First-principles data

1. trigonal TiHfPtSe6 (titanium hafnium platinum selenide) in P312: optB88-vdW hole mass (harmonic mean over directions) 0.330 m_e
2. Ti3S in R-3c: r2SCAN meta-GGA (remark: without LO-TO splitting) top optical phonon 493 cm-1
3. monoclinic AuPS2 in Pm: optB86b-vdW lowest optical phonon at the zone centre (negative if imaginary) 96.35 cm⁻¹
4. trigonal BeCd3Te4 (beryllium cadmium telluride) in P3m1: HSE06 hybrid DFT calculated band gap 1.8 eV
5. tetragonal W2IrNiCu2Al2 in P-4m2: PET-OMat-S (machine-learned potential) (remark: doubtful: it relaxed to a cell whose proportions differ from the given one's by over 8%) lowest optical phonon at the zone centre (negative if imaginary) 45.78 cm⁻¹
6. SnZnS2 in R3m, +0.75% biaxial strain in the (0001) plane: r2SCAN+rVV10 lattice constant a 3.834 Å, density 4.199 g/cm³, mean distance to the nearest neighbour 2.428 Å, shortest distance from S to its first shell of neighbours 2.254 Å, longest distance from S to its first shell of neighbours 2.602 Å, strain normal to the (0001) plane -0.571 %
7. YV2Ga2 in I4/mmm: HSE06 hybrid DFT calculated band gap 0.0 eV
8. tetragonal NaBiS2 (sodium bismuth sulfide) in I41/amd: N12 calculated smallest direct gap 1.197 eV; vs observed: NaBiS2 (alloy, Fm-3m): band gap = 1.4 eV (nanostructure, optical absorption)
9. zircon-type HfSiO4, +0.5% axial strain in the [001] direction: HSE06+BSE binding energy of the lowest direct exciton 1.022 eV, energy of the lowest bright exciton 6.595 eV, refractive index at 589 nm with excitons 2.013
10. monoclinic Li2LaInTe4 (lithium lanthanum indium telluride) in P2/m: r2SCAN+D3(BJ) (remark: doubtful: it includes the strain energy of another functional's geometry) energy of formation -1.1 eV/atom
11. rhombohedral Ti6CSb in R-3: HSE06 hybrid DFT calculated band gap 0.0 eV
12. monoclinic BaSiP2O8 in C2/m: DFT (PBEsol) energy of formation -2.7 eV/atom
13. tetragonal CaWO4 (calcium tungsten oxide) in I41/a, applied [110]–[001] shear of +3.38%: DFT (PBEsol) calculated band gap 4.1 eV
14. Pd4Se in P-421c: r2SCAN meta-GGA volume 16 Å³/atom
15. LiYS2 in R3m: PET-OMat-S (machine-learned potential) energy of formation -1.8 eV/atom
16. tetragonal Si2CGe in I-42d, biaxially strained by -2.25% in the (001) plane: GFN1-xTB (tight binding) calculated smallest direct gap 1.100 eV